Computed values

Formula  Symmetry  Case  measured  Method  Average volume per atom [Å^3/atom]
orthorhombic SrCd$_{2}$InSn  Fmm2, orthorhombic  -  -  PBEsol  26.8
BaAg2Ge2  I4/mmm  -  volume 22.42 Å³/atom (diffraction)  PET-OMAD-S (machine-learned potential)  22.1
tetragonal Cd$_{4}$SSe$_{2}$Te  P$\bar{4}$m2, tetragonal  P = 6 GPa  -  PBEsol+D3(BJ)-ATM  25.4
Si5CGe4  I-4m2  -  -  HSE06  18.7
AuRhO2  R-3m  -  -  PBEsol  12.5
Li3AgSi2O6  P21  -  -  r2SCAN  11.0
monoclinic Zn$_{2}$F$_{3}$I  Cm, monoclinic  -  -  rVV10  21.8
cubic AgSF$_{6}$  Fm$\bar{3}$m, cubic  -  -  HSE06  18.1